* Ta8Zn, slab cut parallel to the (110) plane, thickness: approx. 14 Å: HISS density of states within about 0.2 eV of the Fermi energy 0.721 states/eV per atom
* aluminum diboride (AlB2) [P6/mmm]: r²SCAN+D3(BJ) density of states within about 0.2 eV of the Fermi energy 0.116 states/eV per atom
* LaRhSiN [P4/nmm], (100)-oriented surface, 4.0 Å thick: r2SCAN density of states within about 0.2 eV of the Fermi energy 0.429 states/eV per atom
* Fe3Co2 [P4/mmm], (110) surface, 7.9 Å film: r2SCAN density of states within about 0.2 eV of the Fermi energy 0.514 states/eV per atom, spin polarization around the Fermi energy -50.88 %, highest spin moment of any atom 3.144 μB
* MgY4In3, slab cut parallel to the (100) plane, ~10 Å slab cut parallel to the {110} planes of the cubic parent structure: HSE12s density of states within about 0.2 eV of the Fermi energy 0.617 states/eV per atom
* FeCo5 [P-3m1], (10-10)-oriented surface, 6.8 Å thick: HSE06 (remark: doubtful: the cells may differ in a second way, such as a distortion that only some of them made, so their differences needn't come from the stated change) density of states within about 0.2 eV of the Fermi energy 0.248 states/eV per atom, spin polarization around the Fermi energy -15.79 %, highest spin moment of any atom 3.126 μB
* rock salt neptunium antimonide: PBEsol+SOC density of states within about 0.2 eV of the Fermi energy 3.045 states/eV per atom, highest spin moment of any atom 3.347 μB, maximum magnitude of the site-projected orbital moment 4.064 μB [experiment: ordered moment = 2.5 μB (polycrystal, for Np)]
* Cs2NbBr2I4 [C2/m]: r2SCAN density of states within about 0.2 eV of the Fermi energy 1.048 states/eV per atom
* LaNiSiN [P4/nmm]: optB86b-vdW density of states within about 0.2 eV of the Fermi energy 0.489 states/eV per atom
* Ba4CaZn [P4/mmm]: r²SCAN+rVV10 density of states within about 0.2 eV of the Fermi energy 1.397 states/eV per atom
* CoNiCu6 [R3m]: r2SCAN density of states within about 0.2 eV of the Fermi energy 0.503 states/eV per atom, spin polarization around the Fermi energy -42.85 %, highest spin moment of any atom 1.982 μB
* CaY2Cu [P4/mmm], (110)-oriented surface, 4.9 Å thick: HSE06 density of states within about 0.2 eV of the Fermi energy 0.514 states/eV per atom
* MgRh2, slab cut parallel to the (10-10) plane, roughly 13 Å in thickness, outermost Mg sites occupied by Al: PBEsol density of states within about 0.2 eV of the Fermi energy 0.781 states/eV per atom
* Pt2SnBi, slab cut parallel to the (001) plane, ~15 Å thick ({10-10} of the parent hexagonal lattice): PBEsol (remark: doubtful) density of states within about 0.2 eV of the Fermi energy 0.455 states/eV per atom
* ordered NiGa0.8Al0.2 [P4/mmm], (110)-oriented surface, 6.1 Å thick: HSE06 density of states within about 0.2 eV of the Fermi energy 0.406 states/eV per atom
* MgLa2P2, slab cut parallel to the (100) plane, slab thickness of about 12 Å, indexed in the ordered cell, La atoms nearest the surface replaced with Y: LDA density of states within about 0.2 eV of the Fermi energy 0.522 states/eV per atom